At the PET-OMat-S (machine-learned potential) level, Sn$_4$GeSTe$_4$ (No. 160) (under biaxial strain of +3% in the (11-20) plane) shows an average volume per atom of 31.9 Å³/atom.

According to PBE, PdCo$_2$Fe (No. 99) (under biaxial strain of +2.4% in the (110) plane) has a calculated bandgap of 0.00 eV.

At the HSE06@PBE level, a sheet of BiSbSeTe$_2$ shows a calculated bandgap of 1.33 eV.

According to r²SCAN+D4, InB3Sb4 (P-43m) has a formation energy from the elements of 0.47 eV per atom.

According to PBE, caesium hexafluorobismuthate (CsBiF$_6$) (No. 148) (under biaxial strain of -1% in the (0001) plane) has a unit cell dimension a of 8.165 Å, a c lattice constant of 8.501 Å, a ρ of 4.627 g/cc, an average nearest-neighbour interatomic distance of 2.180 Å, a shortest F–neighbor distance in the first coordination shell of 2.040 Å and a maximum distance from F to its first-shell neighbors of 2.040 Å. Experiment gives unstrained CsBiF6 (R-3) a = 7.93, c = 8.27 Å (powder).

At the PET-MAD-S 1.6 (machine-learned potential) level, GaInP$_2$ (No. 115) (lattice fixed to that of InGaAs$_2$) shows a lowest ω$_{opt}$(Γ) (< 0 if imaginary) of 90.29 cm⁻¹.

According to AM05, VSc$_5$N$_6$ (No. 164) has a calculated bandgap of 0.00 eV.

At the PBEsol level, TlKI$_2$ (No. 164) shows an effective mass of electrons of 0.35 m_0.

At the PBE level, AlZr$_4$N$_3$ (No. 194) (remark: without LO-TO splitting) shows a maximum zone-center phonon frequency (no LO-TO splitting) of 517 cm⁻¹.

At the PBE+D3(BJ) level, NaI (Fm-3m) shows a calculated bandgap of 3.56 eV. When it is measured, the band gap is 5.86 eV.

At the PBEsol level, PbSnCe$_2$O$_6$ (No. 146) (under biaxial strain of +3% in the (0001) plane) shows an average volume per atom of 17.0 Å³/atom.

According to LDA, Al$_2$HgTe$_4$ (No. 82) (2 GPa) has an orientationally averaged effective hole mass (harmonic average) of 0.225 m_0.

At the WC level, a sheet of platinum ditelluride (PtTe$_2$) shows an E$_{vac}$ − E$_{CBM}$ of 4.08 eV.

According to r²SCAN+rVV10, WSSe (No. 160) (remark: doubtful: it includes the strain energy of another functional's geometry) has a formation energy from the elements of -0.78 eV per atom.

According to Tersoff (force field), 27R-SiC (R3m) (+2.4% uniaxial strain along [1-100]) has an average volume per atom of 10.3 Å³/atom. Experimentally, unstrained SiC (27-layer polytype, R3m) has a volume of 10.34 Å³/atom (diffraction).

At the PBEsol level, HgSnS$_2$ (No. 123) shows a ρ of 7.301 g/cc, an average nearest-neighbour interatomic distance of 2.793 Å, a unit cell dimension a of 3.951 Å, a c lattice constant of 5.586 Å and an average of the 6 shortest interatomic distances from the Hg site of 2.794 Å.

At the r2SCAN level, Zr$_4$C$_3$N (No. 221) shows a formation energy from the elements of -1.35 eV per atom.

According to PBEsol, Ti3AlN (Pm-3m) has an average volume per atom of 13.7 Å³/atom.

According to PET-OMAD-S (machine-learned potential), Al$_2$Sc$_3$N$_5$ (No. 12) has an average volume per atom of 10.1 Å³/atom.

At the PBE level, PdNaKH$_4$ (No. 119) shows an average volume per atom of 16.5 Å³/atom.

According to PBE+D3(BJ), In$_2$SeS (No. 187) (-1% [11-20] uniaxial strain) has an elastic strain energy of 0.537 meV/atom and a uniaxial stress (+ tensile, − compressive) of -0.602 GPa.

At the PBEsol level, yttrium orthotantalate (YTaO$_4$) (No. 115) shows a calculated E$_g$ (direct) of 2.785 eV. Experiment gives YTaO4 (C2/c) an optical gap of 5.0 eV (single crystal, absorption edge from Tauc plots of polarized transmittance).

At the r²SCAN+D4 level, low-temperature lithium orthoarsenate (under biaxial strain of +0.5% in the (001) plane) shows an orientationally averaged effective hole mass (harmonic average) of 2.977 m_0.

At the PBEsol level, NiCo$_2$Pt (No. 156) (-2.4% [1-100] uniaxial strain) shows a calculated bandgap of 0.00 eV.

At the LDA level, rubidium bichromate (Rb$_2$Cr$_2$O$_7$) (No. 15) (-3% [010] uniaxial strain) shows a maximum distance from Rb to its first-shell neighbors of 2.927 Å and a mean lateral strain ε$_{lat}$ of 0.293 %.

According to PBEsol, Ba2ZrTiO6 (I4/mmm) (on the lattice of Sr2ZrTiO6) (remark: without LO-TO splitting) has a maximum zone-center phonon frequency (no LO-TO splitting) of 854 cm⁻¹.

At the r2SCAN level, tetragonal monostrontium ruthenate (No. 140) (under biaxial strain of -1% in the (001) plane) shows an average volume per atom of 12.0 Å³/atom. In experiments on unstrained SrRuO3 (Pnma), the volume is 12.08 Å³/atom (diffraction).

According to PBE, ZnMgCd$_2$Te$_4$ (No. 39) has a formation energy from the elements of -0.55 eV per atom.

At the PBE+U level, MnNaRbO$_2$ (No. 66) shows a formation energy from the elements of -1.67 eV per atom.

According to TPSS, ditantalum pentoxide (Ta$_2$O$_5$) (No. 139) (remark: doubtful: it includes the strain energy of another functional's geometry) has a formation energy from the elements of -2.69 eV per atom. Measurements on Ta2O5 (phase not stated) find a formation enthalpy of -489 kcal/mol (298 K).

At the rigid-ion Morse (force field) level, red copper oxide (Cu$_2$O) (No. 224) (+3% shear deformation between [001] and [110]) shows an elastic strain energy of 0.722 meV/atom and a shear stress of 0.592 GPa.

According to PBEsol, GaIrLi$_2$ (No. 216) (remark: without LO-TO splitting) has a maximum zone-center phonon frequency (no LO-TO splitting) of 447 cm⁻¹.